compound  symmetry  functional  remark  volume [Å³ per atom]  experiment
Ta-Mo-Ir compound Ta₅MoIr₆  Pm  DFT-r2SCAN  -  15.7  -
Cs6Sn2Bi3Sb3  P1  PET-MAD-S 1.6 (machine-learned potential)  -  46.9  -
Zr2S3OI4  P1  r2SCAN+D3(BJ)  -  29.8  -
Ag-Pd compound Ag₃Pd₅  Imm2  PET-MAD-S 1.6 (machine-learned potential)  -  15.8  -
La₂H₄BrCl  P2/m  rev-vdW-DF2  -  17.9  -
Sn₂Ge₅Si  P1  DFT-r2SCAN  -  25.4  -
vanadium manganese germanide V₅Mn₆Ge  Cmmm  PET-OMat-S (machine-learned potential)  -  11.9  -
Mo-Rh-Cu compound MoRh₂Cu  I4/mmm  DFT-r2SCAN  -  13.6  -
Co-Au-In compound CoAu₅In₄  Cm  DFT-PBEsol  -  19.6  -
W₂SiC  Pmm2  DFT-r2SCAN  -  13.1  -
theta-TaN  -  PET-MAD-S 1.6 (machine-learned potential)  -  10.7  volume = 10.78 Å³/atom (diffraction)
Mg-Ga-Sn compound Mg₄GaSn  P4/mmm  DFT (LDA)  -  23.0  -
pyrite-type SiN₂  -  DFT-r2SCAN  -  7.3  -
LuPO4  I41/a  r2SCAN+rVV10  -  10.3  LuPO4 (I41/amd): volume = 11.45 Å³/atom (diffraction)
LaIrPdGa2  P4/nmm  DFT-r2SCAN  -  19.3  -
calcium chromium oxide Ca₂Cr₃O₈  C2/m  DFT-PBEsol  -  11.5  -
Al₂In₄B₂Sb₇As  Imm2  DFT-r2SCAN  -  28.5  -
Pd-Cu compound Pd₄Cu₅  I4/mmm  r2SCAN+D3(BJ)  -  12.9  -
Ni3Sn-type InNi₃  -  DFT-r2SCAN  -  12.7  -
Zr-Ga-Sn compound Zr₅GaSn₂  I4/mcm  SevenNet-l3i5 (machine-learned potential)  -  21.8  -
SnZrMoHfSe₈  P-1  r2SCAN+rVV10  -  24.7  -
In₂CdGeN₄  I-42m  DFT-PBEsol  -  14.3  -
SnNbS₃Se  Pm  r2SCAN+D3(BJ)  -  22.8  -
MnRh3Ga2  P2/m  DFT-r2SCAN  -  13.7  -
Ta4Ti3VFe4  P2/m  DFT-PBEsol  -  14.1  -
Fe5Ge3  Im-3m  DFT-r2SCAN  doubtful  12.3  -
Ga₅BAs₆  Pm  DFT-r2SCAN  -  21.1  -
cesium uranium titanium telluride CsUTiTe₅  Pmma  DFT-r2SCAN  -  35.1  -
RuRhCr2P4  Pm  DFT-PBEsol  not the ground state  12.6  -
YInSe3  P21/m  PET-OMat-S (machine-learned potential)  -  32.3  -
magnesium yttrium palladium phosphide MgYPd₅P₂  P4/mmm  LAK  -  16.6  -
Ti-Co-Ni compound Ti₃CoNi₂  Immm  DFT-PBEsol  -  13.2  -